Simulation summary

PET-MAD-S 1.6+D3(BJ) (machine-learned potential) run on cubic perovskite MgRbF3 in Pm-3m finished: Hill shear modulus = 52.45 GPa, modulus of elasticity (Hill average) = 128.2 GPa, C11 = 141.0 GPa, C12 = 44.97 GPa, C44 = 55.64 GPa, Hill-averaged Poisson ratio = 0.222
HSE06 run on GaAlAsSb in R3m, (11-20) surface, 12.6 Å film finished: ionization potential (IP) = 5.22 eV
PBEsol run on VAu₄ in I4/m, tetragonal, (110) surface, 4.5 Å thin film finished: work function Φ = 5.02 eV
PBE+D3(BJ) run on tetragonal BiOI in P4/nmm, tetragonal, Ti replacing Bi, sublattice concentration 1/8 finished: a = 3.960 angstrom, c-axis lattice parameter = 9.104 angstrom, mean distance between the dopant and its 4 nearest neighbours = 2.022 angstrom, lattice volume change on a per-atom basis = -2.208 %
r2SCAN+D3(BJ) run on In₂SeS in R3m, rhombohedral finished: calculated band gap = 0.92 eV
PBE+rVV10L run on 2H-WTe2 in P63/mmc, sheet, 1 layer finished: ionization potential (IP) = 4.73 eV
PBEsol run on ScSiGeNbTe8 in Cm finished: formation energy referenced to the Cm phases of ScGe₂NbTe₈ and ScSi₂NbTe₈ = 7.235 meV atom⁻¹
rev-vdW-DF2 run on WSeTe in P-6m2, hexagonal, neutral antisite W on the Se sublattice, 24-atom simulation cell finished: avg. 1NN radial relaxation around the defect (+ outward, − inward) = -0.184 angstrom, max. displacement of host atoms = 0.184 angstrom
WC run on rutile VO₂ in P4₂/mnm, tetragonal, (001) surface, 4.2 Å thin film finished: density of states N(E) averaged over approximately EF ± 0.2 eV = 0.353 states/eV per atom, spin polarisation near the Fermi level = 98.41 %, maximum local spin moment = 0.777 μ_B
LDA run on VSi₂, (001)-oriented film, approx. thickness 10 Å, Hf instead of the outermost V finished: density of states N(E) averaged over approximately EF ± 0.2 eV = 0.609 states/eV per atom
revTPSS run on MgSn5O6 in Pm, sheet, 1 layer (remark: doubtful) finished: ionization potential (IP) = 5.06 eV
r2SCAN run on YCuAs2 in P4/nmm, neutral Y vacancy, 32-atom cell finished: avg. 1NN radial relaxation around the defect (+ outward, − inward) = -0.028 angstrom, max. displacement of host atoms = 0.163 angstrom
PBEsol run on cattierite (CoS₂) finished: a = 5.394 angstrom, volumetric mass density = 5.207 g/cm³, average nearest-neighbor distance = 2.217 angstrom, separation of the closest pair of atoms = 2.202 angstrom [experiment: a = 5.535 Å (pyrite), density = 4.8213 g/cm³ (cattierite, X-ray density)]
LDA run on CuSe in P4/nmm, sheet, 4 layers finished: work function Φ = 5.73 eV
PBE run on TiSiO₄ in F-43m, cubic, Sb replacing Ti, sublattice concentration 1/4 finished: total spin magnetic moment of the cell = 1 μ_B, maximum local spin moment = 0.497 μ_B
PBEsol run on α-Zr, (11-20) surface, 11.1 Å thin film finished: density of states N(E) averaged over approximately EF ± 0.2 eV = 1.125 states/eV per atom
PET-OMAD-S (machine-learned potential) run on SiGe7 in P-43m finished: polycrystalline transverse sound velocity = 2.863 km s⁻¹, Debye temperature derived from elastic moduli = 335.7 K
PBE run on Ca4ZnO5 in I4/m, Ga substituting for Ca, 8.33% Ga finished: a = 7.505 angstrom, c-axis lattice parameter = 4.763 angstrom, mean distance between the dopant and its 6 nearest neighbours = 2.405 angstrom, lattice volume change on a per-atom basis = 0.320 %
PBE+rVV10L run on rock-salt BaSe, (001) surface, 6.6 Å thin film finished: ionization potential (IP) = 4.18 eV [experiment: BaSe (cubic, Fm-3m): ionisation energy = 4.7 eV (298 K, photoelectric threshold)]
PBEsol run on Y₆ScAlN₈ in C2/m, monoclinic, C replacing N (site 3 of 4), 12.5% C substitution finished: total spin magnetic moment of the cell = 1 μ_B, maximum local spin moment = 0.322 μ_B
r2SCAN+D3(BJ) run on Sn₂SeS₃ in P-3m1, trigonal, two-dimensional crystal, 3-layer finished: average electron effective mass = 0.37 m_e
PBE run on TaNbP₂ in Imm2, orthorhombic, neutral vacancy on the Nb sublattice, 36-atom simulation cell finished: avg. 1NN radial relaxation around the defect (+ outward, − inward) = -0.028 angstrom, max. displacement of host atoms = 0.072 angstrom
PBEsol run on InGa₄P₅ in R3m, rhombohedral, (11-20) surface, 7.8 Å thin film finished: average nearest-neighbor distance = 2.350 angstrom, z_max − z_min of the slab's atomic positions = 6.845 angstrom, separation of the closest pair of atoms = 2.319 angstrom
PET-OMat-S (machine-learned potential) run on TiRu in R-3m finished: average volume per atom = 14.6 Å³ per atom [experiment: TiRu (Pm-3m): volume = 14.47 Å³/atom (diffraction)]
PET-OMAD-S (machine-learned potential) run on In3Ga4P2As5 in R3m finished: formation enthalpy = -0.25 eV atom⁻¹
r2SCAN run on Ga₂AlAsSb₂ in Imm2, orthorhombic, (100) surface, 8.6 Å thin film finished: calculated band gap = 0.74 eV
MACE-MPA-0 (machine-learned potential) run on Fe₃CoNi₃ in Imm2, orthorhombic, (100) surface, 6.2 Å thin film finished: γ_surf = 2.42 J m⁻²
RPBE run on WC-type MoP, (11-20) surface, 9.6 Å thin film finished: density of states N(E) averaged over approximately EF ± 0.2 eV = 0.879 states/eV per atom
RPBE run on TiIrO₄ in Cmmm, orthorhombic, (100) surface, 9.6 Å thin film finished: density of states N(E) averaged over approximately EF ± 0.2 eV = 0.629 states/eV per atom
PBE+D3(BJ) run on Pt₂Se₃Te, two-dimensional crystal (remark: doubtful) finished: work function Φ = 4.57 eV
r2SCAN run on Hf2ZrCN2 in Pm finished: mean nearest-neighbour (NN) distance of hafnium for a coordination number of 6 = 2.288 angstrom, mean nearest-neighbour (NN) distance of zirconium for a coordination number of 6 = 2.296 angstrom
PBEsol run on InGa₂As₃ in P3m1, trigonal, (11-20) surface, 6.2 Å thin film finished: ionization potential (IP) = 5.01 eV